{"compound": "Ta2MnVPt4", "space_group": "Cmmm, No. 65", "method": "GGA-PBEsol", "volume [Å³/atom]": 14.8}
{"compound": "ZnCdAl2Br8", "space_group": "P1, No. 1", "method": "LDA", "volume [Å³/atom]": 26.2}
{"compound": "K2SrCd2S4", "space_group": "C2/m, No. 12", "method": "GGA-PBEsol", "volume [Å³/atom]": 26.7}
{"compound": "BaIr2As2", "space_group": "I4/mmm", "method": "r²SCAN", "volume [Å³/atom]": 21.5}
{"compound": "InGaCdO4", "space_group": "Imma, No. 74", "method": "LDA", "volume [Å³/atom]": 12.4}
{"compound": "WTaAl10", "space_group": "P312, No. 149", "method": "r²SCAN", "volume [Å³/atom]": 15.5}
{"compound": "CsRbH4N2", "space_group": "Pm, No. 6", "method": "r²SCAN", "volume [Å³/atom]": 16.6}
{"compound": "CrWN2", "space_group": "Pmm2, No. 25", "method": "SCAN+rVV10", "volume [Å³/atom]": 9.1}
{"compound": "InNbCu4", "space_group": "F-43m, No. 216", "method": "HSE", "volume [Å³/atom]": 14.4}
{"compound": "InAl3Sb4", "space_group": "Pmm2, No. 25", "system": "under uniaxial strain of +1.6% in the [100] direction", "method": "r²SCAN+D4", "volume [Å³/atom]": 30.7}
{"compound": "ditantalum silicide", "space_group": "I4/mcm, No. 140", "system": "under uniaxial strain of +2.4% in the [100] direction", "method": "LDA", "volume [Å³/atom]": 15.6}
{"compound": "HfTa2NbC4", "space_group": "P4/mmm, No. 123", "method": "GGA-PBEsol", "volume [Å³/atom]": 11.2}
{"compound": "ScIn3GaN5", "space_group": "R3m, No. 160", "method": "PET-MAD-S 1.6 (machine-learned potential)", "volume [Å³/atom]": 14.5}
{"compound": "BeHgCdTe3", "space_group": "Imm2, No. 44", "method": "r²SCAN", "volume [Å³/atom]": 30.7}
{"compound": "Zn2Si", "space_group": "Fm-3m", "system": "+1% biaxial strain in the (001) plane", "method": "PET-MAD-S 1.6 (machine-learned potential)", "volume [Å³/atom]": 17.0}
{"compound": "Y2Sc6C", "space_group": "Fm-3m, No. 225", "method": "r²SCAN", "volume [Å³/atom]": 24.4}
{"compound": "V2Pd", "space_group": "Fmmm, No. 69", "method": "r²SCAN", "volume [Å³/atom]": 13.7}
{"compound": "Ca2CuAuZn4Sn2", "space_group": "Amm2, No. 38", "method": "r²SCAN", "volume [Å³/atom]": 20.7}
{"compound": "KGeP", "space_group": "P3m1, No. 156", "method": "vdW-DF3-opt1", "volume [Å³/atom]": 24.7}
{"compound": "Sr6Ca2N4Se", "space_group": "R3m, No. 160", "method": "HSE", "volume [Å³/atom]": 26.7}
{"compound": "solid hydrogen peroxide (HO)", "system": "+2.4% isotropic strain within the (110) plane", "method": "r²SCAN+D3(BJ)", "remark": "doubtful: two programs disagree under rVV10", "volume [Å³/atom]": 7.7, "lab value": "unstrained HO (P41212): volume = 8.24 Å³/atom (diffraction)"}
{"compound": "Al2NP", "space_group": "P3m1, No. 156", "system": "+0.5% isotropic strain within the (0001) plane", "method": "PET-OMAD-S (machine-learned potential)", "volume [Å³/atom]": 15.0}
{"compound": "sodium hydrosulfide", "space_group": "I4/m, No. 87", "method": "GGA-PBEsol", "volume [Å³/atom]": 16.6}
{"compound": "GaAlBAs3", "space_group": "Imm2, No. 44", "method": "GGA-PBEsol", "volume [Å³/atom]": 19.5}
{"compound": "Li2TlGaTe4", "space_group": "I-4, No. 82", "system": "under uniaxial strain of +1% in the [001] direction", "method": "r²SCAN", "volume [Å³/atom]": 32.3}
{"compound": "Ta2CrMn2V", "space_group": "C2/m, No. 12", "method": "GGA-PBEsol", "volume [Å³/atom]": 13.4}
{"compound": "W5Ag", "space_group": "Cmmm", "system": "-1% biaxial strain in the (001) plane", "method": "r²SCAN", "volume [Å³/atom]": 16.0}
{"compound": "ZnAt2", "space_group": "P4_2/nmc, No. 137", "method": "PET-MAD-S 1.6+D3(BJ) (machine-learned potential)", "volume [Å³/atom]": 38.1}
{"compound": "CoGe", "space_group": "Pnma", "method": "HSE", "volume [Å³/atom]": 12.6}
{"compound": "RhCuAl", "space_group": "P-3m1, No. 164", "method": "r²SCAN", "volume [Å³/atom]": 12.9}
{"compound": "chalcopyrite BeCN2", "space_group": "I-42d, No. 122", "method": "HSE", "volume [Å³/atom]": 6.0}
{"compound": "Y2Cu2Te", "space_group": "P-6m2, No. 187", "method": "GGA-PBEsol", "volume [Å³/atom]": 22.4}